Computed values

| Formula | Space group | Case | observed | Method | Remark | Result |
|---|---|---|---|---|---|---|
| β-molybdenum disilicide | P6₂22 | +3.6% shear strain between [1-100] and [0001] | - | PET-OMAD-S (machine-learned potential) | - | lowest optical phonon at the zone centre (negative if imaginary) 184.9 cm⁻¹ |
| MgCdSSe | P3m1 | +2% biaxial strain in the (0001) plane | - | PET-MAD-S 1.6+D3(BJ) (machine-learned potential) | - | energy relative to the unstrained cell 5.246 meV/atom; mean in-plane stress, positive in tension 1.635 GPa |
| fergusonite lanthanum niobate | C2/c | -0.8% uniaxial strain along [001] | LaNbO4 (C2/c): highest zone-centre phonon = 803 cm⁻¹ (at room temperature, by Raman spectroscopy, on a polycrystal) | GGA-PBEsol | without LO-TO splitting | highest zone-center phonon 784 cm⁻¹ |
| VRhSb | F-43m | at 5 GPa | - | GGA-PBEsol | without LO-TO splitting | highest zone-center phonon 240 cm⁻¹ |
| Pb₂MgSnTe₄ | R-3m | - | - | r²SCAN | - | hole mass (harmonic mean over directions) 0.138 m_e |
| InGaAl₂O₆ | R-3 | - | - | PET-OMAD-S (machine-learned potential) | - | lowest optical phonon at the zone centre (negative if imaginary) 118.6 cm⁻¹; mean lattice thermal conductivity at 300 K 8.568 W/(m K); lattice thermal conductivity across the c axis at 300 K 9.337 W/(m K); lattice thermal conductivity along the c axis at 300 K 7.030 W/(m K); mean lattice thermal conductivity at 300 K with a single isotope of each element 8.590 W/(m K) |
| Rb2Ag2ThO4 | C2/m | - | - | HSE06 | - | theoretical band gap 3.4 eV |
| SrAu₂CuSn | I-4m2 | - | - | GGA-PBEsol | without LO-TO splitting | highest zone-center phonon 152 cm⁻¹ |
| ε-triiron nitride | - | - | ordered moment = 2.2 μB (powder, for Fe, 4.2 K, time-of-flight neutron diffraction) | PBEsol+SOC | - | density of states within about 0.2 eV of the Fermi level 0.880 states/eV per atom; largest spin moment on one atom 1.940 μB; largest orbital moment on one atom, in size 0.037 μB |
| ZrNbGa₂Sb₂ | P4mm | - | - | GGA-PBEsol | - | bulk modulus 112 GPa |
| vanadium diselenide | P4₂/mnm | - | - | LDA+U | - | theoretical band gap 0.0 eV |
| C54 titanium digermanide | Fddd | - | a = 8.618, b = 5.037, c = 8.796 Å (powder XRD, on the paper's own axes), density = 6.69 g/cm³ (TiSi2 type, X-ray) | r²SCAN | - | lattice constant a 5.031 Å; lattice constant b 8.617 Å; lattice constant c 8.755 Å; density 6.760 g/cm³; mean distance to the nearest neighbour 2.622 Å |
| Pt₃TeS₂Se₃ | Cm | -3% uniaxial strain along [010], other dimensions held | - | r²SCAN+D3(BJ) | - | mean distance to the nearest neighbour 2.462 Å; shortest distance from S to its first shell of neighbours 2.387 Å; longest distance from S to its first shell of neighbours 2.427 Å |
| Zr₃MoAu₂ | P4/mmm | on the lattice of Zr3MoRh2 | - | r²SCAN | - | mean distance to the nearest neighbour 2.839 Å; mean distance from the Au site to its 14 nearest neighbours 3.070 Å |
| Ba4SrAu2O8 | I4/mmm | - | - | GGA-PBEsol | doubtful | static dielectric constant 25 |
| Zr₂TaNbO₈F₂ | P2 | +2.25% biaxial strain in the (001) plane | - | r²SCAN+D3(BJ)-ATM | - | volume 14 Å³ per atom |
| Rb3Cl2Br | P-3m1 | - | - | SevenNet-0+D3(BJ) (machine-learned potential) | - | shear modulus (Hill average) 8.53 GPa; Young's modulus (Hill average) 21.29 GPa; elastic constant C11 23.03 GPa; elastic constant C12 6.53 GPa; elastic constant C13 11.08 GPa; elastic constant C33 24.52 GPa |
| Hf2RhAu3 | P4mm | -1% uniaxial strain along [110] | - | GGA-PBEsol | - | density of states within about 0.2 eV of the Fermi level 0.461 states/eV per atom; energy relative to the unstrained cell 1.543 meV/atom; uniaxial stress, positive in tension -2.773 GPa |
| NiAuAl₂ | P3m1 | - | - | r²SCAN | - | resistivity from phonons at 300 K (in the basal plane) 12.15 μΩ cm; resistivity from phonons at 300 K (along c) 12.82 μΩ cm; electron-phonon coupling constant λ 0.417; electrons' mean free path at 300 K 9.288 nm |
| lithium aluminum disulfide | P6₃/mmc | - | - | r²SCAN+D4 | - | formation energy -1.3 eV per atom |
| LaIr2B2 | Fddd | - | - | HSE06 | - | formation energy -0.9 eV per atom |
| Sc3Pd2Au | P4/mmm | on the lattice of Sc3Pd2Cu | - | LDA | - | density of states within about 0.2 eV of the Fermi level 0.777 states/eV per atom |
| Sc₃ZrTi₂Co₆ | Cmmm | - | - | r²SCAN+rVV10 | doubtful: it includes the strain energy of another functional's geometry | energy of mixing from ScTiCo2 and ScZrCo2 in the P4/mmm structure 10.71 meV/atom |
| CaMgSe2 | R-3m | - | - | AM05 | without LO-TO splitting | highest zone-center phonon 293 cm⁻¹ |
| GeSi₆C₇ | I-4m2 | - | - | PET-OMAD-S (machine-learned potential) | - | bulk modulus 208 GPa |
| GeSi₃ | P-4m2 | at 1.5 GPa | - | revTPSS | - | volume 20 Å³ per atom |
| Sr₂Au | Fm-3m | - | - | OFR2 | - | volume 36 Å³ per atom |
| SiH4 | C2/c | at 8 GPa | - | r²SCAN+rVV10 | - | lowest optical phonon at the zone centre (negative if imaginary) 97.79 cm⁻¹ |
| GaAlAs2 | P3m1 | +1.5% biaxial strain in the (0001) plane | - | r²SCAN | - | lattice constant a 4.060 Å; lattice constant c 6.553 Å; density 4.378 g/cm³; mean distance to the nearest neighbour 2.470 Å; shortest distance from Ga to its first shell of neighbours 2.468 Å; longest distance from Ga to its first shell of neighbours 2.483 Å |
| Ta₄SiC₂As | P-6m2 | - | - | r²SCAN | - | resistivity from phonons at 300 K (in the basal plane) 20.72 μΩ cm; resistivity from phonons at 300 K (along c) 16.25 μΩ cm; electron-phonon coupling constant λ 0.319; electrons' mean free path at 300 K 10.62 nm |
| Al₅B₂P₂As₅ | R3m | - | - | HSE06 | - | volume 20 Å³ per atom |
| magnesium cyanamide | P6₃/mmc | - | - | DD-RSH-CAM | - | theoretical band gap 6.5 eV |